Measurements on FeS2 (Pa-3) find a volume of 13.24 Å³/atom (diffraction). With PET-OMat-S (machine-learned potential), we obtain for pyrite FeS2 (Pa-3) a volume of 13.0 Å³ per atom.

In the lab, NbN (Fm-3m) shows a volume of 10.57 Å³/atom (diffraction). With PBEsol, we obtain for delta-niobium nitride a volume of 10.5 Å³ per atom.

Calculations on GaAlAsSb (P3m1) (uniaxial [1-100] strain of -1%) with r2SCAN yield a volume of 25.7 Å³ per atom.

Calculations on Pb3Ti2SnO9 (Cm) (uniaxial [001] strain of -3%) with MACE-MPA-0 (machine-learned potential) yield a volume of 14.5 Å³ per atom.

Calculations on HfCo5NiGe6 (Cmm2) (at 10 gigapascals) with PBEsol yield a volume of 12.2 Å³ per atom.

With r2SCAN, we obtain for Hf3InN4 (Pm-3m) a volume of 12.0 Å³ per atom.

In the lab, SnO2 (P42/mnm) shows a volume of 11.92 Å³/atom (diffraction). Calculations on anatase-type tin dioxide with PBEsol yield a volume of 13.8 Å³ per atom.

Experiment gives PtSi (Pnma) at ambient pressure a volume of 14.95 Å³/atom (diffraction). With LDA, we obtain for MnP-type platinum silicide (at 3 gigapascals) a volume of 14.5 Å³ per atom.

Calculations on Mg4CdZnO6 (P-3m1) (uniaxial [11-20] strain of -2%) with PBEsol yield a volume of 9.9 Å³ per atom.

Calculations on SnCdTe2 (R3m) with optB88-vdW yield a volume of 38.2 Å³ per atom.

With PBEsol, we obtain for ordered Zn0.25Mg0.75 (P63/mmc) a volume of 19.5 Å³ per atom.

Calculations on ZrMoSe2Te2 (Cm) (+1% uniaxial strain along [001]) with PBE+D3(BJ) yield a volume of 24.0 Å³ per atom.